Calculated properties

We ran HSE06 on r2SCAN geometries on an O atom (bonded to 1 In and 3 Zn at 1.92 to 2.13 Å) in amorphous indium zinc oxide with an atomic In:Zn ratio of 1:3 (quenched structure 1, no defects) (remark: such values missed their lab check; a learned potential made the glass) and found that its ¹⁷O quadrupolar coupling constant C_Q is -3.06 MHz.
We ran r2SCAN with half a core hole on an O atom (neighbours Zn at 1.95 Å (which has 4 O), Zn at 1.98 Å (4 O), Zn at 1.99 Å (3 O), Zn at 2.00 Å (4 O); 2.34 Å from the defect) at an O vacancy (charge 0; the missing O was bonded to 1 In and 3 Zn; nearest metals In at 1.5 Å, Zn at 1.8 Å, Zn at 1.9 Å, Zn at 2.6 Å and Zn at 3.0 Å) in amorphous InGaZnO_x (In/Ga/Zn molar ratio 5/1/6) (spectral broadening 1 eV, measured ZnO peak used as the energy calibration standard) (remark: such values missed their lab check; a learned potential made the glass) and found that its rising-edge energy at 0.25 Mb in the O K-edge absorption spectrum is 531.57 eV, its E_centroid (O K-edge XAS, 528–548 eV) is 538.64 eV, its O K-edge XAS peak position (1st of 2 peaks) is 535.9 eV and its hν at the 2nd of 2 O K-edge absorption maxima is 540.4 eV.
When NiP (space group Pbca) is calculated with rev-vdW-DF2, the mean atomic volume is 12.7 Å3/atom. In experiments on it, the volume is 12.72 Å³/atom (diffraction).
We ran rev-vdW-DF2 on adsorbed WO2(CH3)Cl on W(110) (remark: some starts fell apart, so it may be short-lived) and found that its shortest W_ads–W_surf distance is 2.59 Å, its d_min(Cl–W), adsorbate Cl to surface W is 2.48 Å, its d_min(O–W), adsorbate O to surface W is 1.93 Å, its d_W–C of the adsorbed species is 2.14 Å, its largest C-H bond length inside the adsorbate is 1.11 Å and its d_W–Cl of the adsorbed species is 2.60 Å.
When a free-standing 1.06 nm diameter [100] nanowire of RhSi (space group P2_13) (periodic Rh16Si16 cell of 32 atoms, current parallel to the wire, at 300 K) is calculated with PBEsol + non-self-consistent spin-orbit coupling on rescaled r2SCAN geometries (remark: not checked against measurements), the ballistic Landauer conductance at μ − EF = -0.2 eV is 2.60 G₀, the ballistic Landauer conductance at μ − EF = -0.1 eV is 2.44 G₀, the ballistic Landauer conductance at μ − EF = +0.1 eV is 2.31 G₀ and the ballistic Landauer conductance at μ − EF = +0.2 eV is 2.27 G₀.
We ran r2SCAN+rVV10 on atomic Cl adsorbed on a free monolayer of WSe2 (coverage 0.66 per nm²) (remark: not checked against measurements) and found that its adsorbate binding energy Eb (more negative = stronger binding) is -0.98 eV and its E_ads (vs. ½ Cl2) is 0.33 eV.
We ran ωB97M-V/C-PCM//B3LYP-D4 on the breaking of the Si-O bond of Si(OH)3-OH with NH3 as the aqueous etchant (3 added explicit waters, c(etchant) = 1 mol/L, along the associative path) (remark: this method missed its lab check) and found that its Gibbs free energy of activation ΔG‡ at 25 °C for the greatest climb from the reactants or any previously reached minimum is 112.1 kJ mol⁻¹ and its common logarithm of the transition-state theory (TST) rate per bond per second in 1 molar etchant at 25 °C is -6.8.
We ran GGA-PBEsol on oxygen-deficient ferroelectric o-phase HfO2 (Pca2_1), uncompensated, O-site vacancy fraction 1.56% (Hf32O63 supercell, -2% biaxial strain in the (001) film plane, monodomain, long axis in direction 1 and fluorite-referenced polarization in direction 3) (remark: not checked against measurements) and found that its elastic modulus C11 is 454 GPa, its elastic modulus C22 is 401 GPa, its elastic modulus C33 is 409 GPa, its elastic modulus C23 is 148 GPa, its elastic modulus C13 is 144 GPa and its elastic modulus C12 is 201 GPa.
When the aqueous cleavage of the Si-Cl bond of SiH(SiH3)2-Cl (a cluster model of silicon after a halogen's etch) by water (helped by HF) (3 further explicit waters, etchant at 1 mol/L, associative path) is calculated with PBE0-D3(BJ)/SMD//B3LYP-D4 (remark: this method missed its lab check; no saddle was found, so a constrained structure stands in for it), the ΔG_TS1 relative to the sum of the isolated reactants (Si–O bond making, T = 25 °C) is 38.9 kJ mol⁻¹.
We ran a collision-limit estimate on r2SCAN-D4//PBE0-D3(BJ) on the gas-phase reaction AlH → Al + H (remark: not checked against measurements) and found that its upper bound on log10(k∞/s⁻¹) at 200 °C is -16.2, its upper bound on log10(k∞/s⁻¹) at 300 °C is -10.7 and its upper bound on log10(k∞/s⁻¹) at 400 °C is -6.8.
When Hf(OEt)4 adsorbed on α-cristobalite SiO2(101) with 4.9 single silanols per nm² (coverage 0.61 per nm², reacted: HfC8H21O4 (with H from the surface, on O)) is calculated with RPBE-D3//r2SCAN+rVV10 (remark: the same calculation in r2SCAN+rVV10 missed its lab check; counts from the monomer, though the vapour can be largely dimers; other products may be lower), the energy change on reactive adsorption of the gas-phase molecule (negative if exothermic) is -1.76 eV.
When H3SiNMe2 adsorbed on the clean Ta(110) surface (coverage 0.81 per nm², reacted: split into SiC2H6N (on Ta) and 3 × H (on Ta), 2 Si-H and 1 C-H bonds opened) is calculated with r2SCAN+rVV10 (remark: this method missed its lab check; other products may be lower), the energy change on reactive adsorption of the gas-phase molecule (negative if exothermic) is -5.61 eV.
We ran r2SCAN + SOC + Boltzmann transport with a constant mean free path on LiSr2Ge3 (space group Pnnm) (DFT-r2SCAN optimised structure, c0 < a0 < b0) (remark: the same calculation in r2SCAN missed its lab check; so anisotropic that a polycrystal's value can lie far from the mean; numerically unsure, as it hardly conducts in one direction) and found that its ordinary Hall coefficient R0 at 295 K in a weak field parallel to a (negative for electron-like carriers) is 2.10 ×10⁻¹⁰ m³/C, its weak-field ordinary Hall coefficient at 295 K with the magnetic field along the b axis is 16.3 ×10⁻¹⁰ m³/C, its ordinary Hall resistivity per unit field ρH/B at 295 K for weak B along c (negative for electron-like conduction) is 28.6 ×10⁻¹⁰ m³/C and its direction-averaged ordinary low-field Hall coefficient RH at 295 K (negative for electrons) is 15.7 ×10⁻¹⁰ m³/C.
When the 3C polytype of SiC (F-43m) with bismuth substituting for 3.7% of the carbon at a dopant density of 1.8×10²¹ cm⁻³ (non-SOC calculation, ordered array of neutral impurities, host at its undoped r2SCAN lattice constants) is calculated with LAK on r2SCAN geometries (remark: not checked against measurements; the valence band edge is ill-defined), the ΔE on doping of the lowest split VBM level is -0.313 eV, the Bloch spectral weight of the lowest level of the split VBM is 67 %, the shift of the second-lowest VBM sublevel (doped − undoped) is 1.072 eV and the spectral weight of the second-lowest sublevel of the split valence band edge is 27 %.
We ran rev-vdW-DF2 on the reaction MoCl5* + Si* → MoCl4* + SiCl* on Mo(321) (remark: this method puts whole depositions too far uphill) and found that its ΔE of reaction with adsorbates at infinite separation is 0.24 eV.
We ran transition-state theory on ωB97M-V//r2SCAN+rVV10 on the reaction O-H* + hexyne → O-(hexyne·H)* (hexyne = 3-hexyne) on amorphous Al2O3 surface with an OH density of 7.2 nm⁻² (lateral cell area 1.11 nm², under 10 Pa of gas) (remark: r2SCAN+rVV10 missed its lab check on sticking probabilities; a lower path may exist; includes a surface proton's move; one patch of a glass that a learned potential made; the slab has a lower form) and found that its Arrhenius activation energy for reaction from the adsorbed state (250 °C) is 1.98 eV, its log10 of the rate constant from the adsorbed state in s⁻¹ at 250 °C is -8.0, its decadic logarithm of the reverse reaction rate constant, k in s⁻¹, at 250 °C is -3.2 and its base-10 logarithm of the per-site forward rate in s⁻¹ at 250 °C, assuming no reverse reaction is -13.5.
When Li on Ga's site in wurtzite GaN (space group P63mc) (net spin 1 μB at charge -1 and 0 μB at charge -2) is calculated with r²SCAN (remark: such energies were too low in their lab check), the vertical emission energy for radiative capture of an electron by the defect in charge state -1 is 1.09 eV and the vertical photoionisation energy for hole release from charge state -1 is 1.27 eV.
We ran HSE06-D3(BJ)//r2SCAN+rVV10 on the etch step (*N)2SiF2 + H2O(g) → (*N)SiF2(OH) + *NH (H2O breaking the Si-N back bond; once the site has reacted with 1 HF; the site also has a dative bond to *NH2) on β-Si3N4(0001) with 6.0 NH2 and 6.0 NH per nm² (1.50 nm² cell) (remark: r2SCAN+rVV10 missed its lab check on barriers; a higher saddle may lie on the way) and found that its barrier height measured from the adsorbed state is 1.09 eV, its ΔETS (relative to the separated reactants) is 0.54 eV and its activation barrier in the reverse direction is 1.08 eV.
We ran LAK on r2SCAN geometries on an In atom (bonded to 5 O at 2.08 to 2.22 Å) in amorphous indium zinc oxide with an atomic In:Zn ratio of 1:5 (quenched structure 1, no defects) (remark: such values missed their lab check, which had only other elements; a learned potential made the glass) and found that its nuclear quadrupole interaction constant C_Q(¹¹⁵In) is 282 MHz.
We ran r²SCAN on a Zn atom (neighbours O at 1.90, 1.92, 1.99 and 2.13 Å; nearest metal Zn at 2.83 Å; 2.36 Å from the defect) at interstitial H (charge +1; as a hydroxyl; nearest metals Zn at 2.3 Å, Zn at 2.4 Å, Zn at 2.4 Å, Zn at 2.6 Å and Zn at 2.7 Å) in amorphous InGaZnO_x (In/Ga/Zn molar ratio 1/1/4) (remark: not checked against measurements; a learned potential made the glass; includes a lasting rearrangement of the glass; without the cell's charged background, about 0.2 eV higher per unit of positive charge; with the core hole its sign may differ) and found that its initial-state chemical shift of the Zn 1s binding energy from its mean in the defect-free film is -0.27 eV and its initial-state chemical shift of the Zn 1s XPS binding energy from the same atom's defect-free value is -0.20 eV.
When an isolated pair of neutral Na and Al atoms (lowest electronic state found, spin-unrestricted) is calculated with scalar-relativistic Hartree-Fock (remark: unlike r2SCAN's), the difference between the numbers of majority- and minority-spin electrons at 0.1 Å is 2.
We ran r2SCAN+rVV10 on a vacuum-separated ZrO2 (110) slab containing 8 cation planes and constructed from the non-centrosymmetric orthorhombic structure (space group Pca2_1) (clean slab at +3% equibiaxial strain, polar axis along [001]) (remark: not checked against measurements) and found that its ratio of mid-film to bulk polar displacement along the bulk polar direction is 98 %, its magnitude of the in-plane cation–anion polar displacement at the film center is 0.241 Å and its unsigned cation–anion polar displacement along the film normal at mid-thickness is 0.000 Å.
We ran RPBE//rev-vdW-DF2 on the conversion of AlI* + H* to Al* + HI* over Al3Ta(110) with Al termination (remark: the surface itself rearranges; probably too high; only an estimate, as no saddle converged) and found that its Ea relative to separately adsorbed reactants is 1.00 eV.
We ran r2SCAN with semicore states on an O atom (bonded to 2 In and 1 Zn at 1.85 to 2.14 Å) in amorphous InGaZnO_x (In/Ga/Zn molar ratio 2/3/1) (quenched structure 1, no defects) (remark: such values missed their lab check; a learned potential made the glass) and found that its ¹⁷O quadrupolar coupling constant C_Q is 3.13 MHz.
We ran rev-vdW-DF2 on the reaction Ru(C6H6)(chd)* → Ru(cyclo[CCHCHCHCHCH])(chd)* + H* on Ru(0001) precovered with 7.5 NH per nm² (1.59 nm² cell, chd: 1,3-cyclohexadiene) and found that its TS C···H distance (bond cleavage) is 1.29 Å, its ν‡ (magnitude of the imaginary frequency, fixed slab) is 145 cm-1, its net Bader charge of the adsorbate at the transition state is -0.19 e and its ZPE difference between transition state and initial state is -0.15 eV.
We ran ωB97M-V//ωB97X-D3(BJ) on gaseous Si(SiMe3)Cl3 (name: trichloro(trimethylsilyl)silane) and found that its vertical ionization energy is 9.74 eV and its adiabatic IP is 8.88 eV.
We ran r2SCAN ΔSCF on r2SCAN+rVV10 geometries on a surface Co atom (bonded to 9 Co, and to F of the adsorbate; 0.1 Å above the adsorbate-free surface's top heavy atom; one of 4 alike) beside reacted XeF2 (split into Xe (with no bond to the surface) and 2 × F (on Co)) on adsorbate-free Co(0001) (adsorbate coverage of 1.19 per nm²) (remark: its lab check passed, but had no case like this; other products may be lower; about the mean of a spin-split line) and found that its Co 2p3/2 binding energy shift relative to the substrate peak is -0.11 eV, its initial-state contribution to the Co 2p3/2 core-level shift relative to the substrate peak is -0.17 eV and its final-state component of the Co 2p3/2 CLS (referenced to the substrate line) is 0.06 eV.
We ran LAK on r2SCAN+rVV10 geometries on 2H-WS2 (P63/mmc) containing 2.3×10²¹ cm⁻³ substitutional As_S defects (6.25% of S sites) (bulk layered structure, periodically repeated neutral impurities, r2SCAN+rVV10 lattice of the pure host, spin-orbit coupling not included) (remark: the same calculation in HSE06 missed its lab check) and found that its computed doping-induced band gap change between the host-like band edges is -0.165 eV.
We ran B2GP-PLYP-D3(BJ)//ωB97X-D3(BJ) on the process ReO(NH2)(g) + e⁻ → Re(NH2)(g) + O⁺(g) + 2e⁻ (remark: not checked against measurements) and found that its thermodynamic threshold energy at 0 K is 20.61 eV.
When an In atom (bonded to 6 O at 2.05 to 2.43 Å) (the lower in coupling of 2 such) in a-InGaZnO4 (cooling rate 3 K/ps) (quenched structure 4, no defects) is calculated with HSE06 on r2SCAN geometries (remark: such values missed their lab check, which had only other elements; a learned potential made the glass; the sign means little, as η is near 1), the nuclear quadrupole interaction constant C_Q(¹¹⁵In) is -345 MHz.
When the reaction OH* + pyrrole → NC4H4* + H2O on amorphous HfO2 surface with an OH density of 6.7 nm⁻² (lateral cell area 1.19 nm², under 10 Pa of gas) is calculated with transition-state theory on HSE06-D3(BJ)//r2SCAN+rVV10 (remark: not checked against measurements; one patch of a glass that a learned potential made), the kB T² d ln k_des/dT for the gaseous product at 250 °C is 0.86 eV and the decadic logarithm of the rate constant for release of the gaseous product from the surface in s⁻¹ at 250 °C is 7.9.
When the CsCl-type RuSi(110) slab with one W-for-Ru substitution 0.2 Å below its Ru/Si-terminated surface is calculated with RPBE on rescaled rev-vdW-DF2 geometries (remark: the same calculation in rev-vdW-DF2 missed its lab check on pure metals), the E_f(W_Ru) with respect to solid W and Ru is 1.68 eV and the energy of the impurity at this site relative to the same kind of site 4.2 Å deep (negative means more stable here) is -0.12 eV.